Computed values

r²SCAN+D4 gives SiPH6I in Cm a theoretical E_gap of 4.2 eV. r²SCAN+U predicts that CoFe2GeO6 in R3 has a theoretical E_gap of 2.1 eV. hybrid DFT (HSE06) predicts that MgGaSbTe in R3m has a theoretical E_gap of 1.1 eV. hybrid DFT (HSE06) gives BaCuScTe2S in Cmcm a theoretical E_gap of 1.1 eV. DFT (r2SCAN) predicts that Na2Cu4Hg2S5 in Fmm2 has a theoretical E_gap of 1.6 eV. hybrid DFT (HSE06) predicts that Cu3PSeS3 in Pmn21 has a theoretical E_gap of 2.1 eV. In experiments on Cu3PSeS3 (Pmn21), the band gap is 2.06 eV (photoelectrochemical analysis). r²SCAN+D4 predicts that C6H4O4S2 in P1 has a theoretical E_gap of 2.7 eV. DFT (PBE) predicts that CrOBr in Pmmn has a theoretical E_gap of 1.1 eV. hybrid DFT (HSE06) gives RbLi2TaO4 in Ama2 a theoretical E_gap of 5.8 eV. HSEsol predicts that TlTaSe3 in P63mc has a theoretical E_gap of 0.0 eV. DD-RSH-CAM with spin-orbit coupling gives AgMgN in Fddd a theoretical E_gap of 0.9 eV. hybrid DFT (HSE06) predicts that Sr2NbMoO6 in P21/c has a theoretical E_gap of 1.2 eV.